formula  experiment  method  V/N [A^3/atom]
niobium metal  volume 18.56 Å³/atom (diffraction)  GFN1-xTB (tight binding)  19.1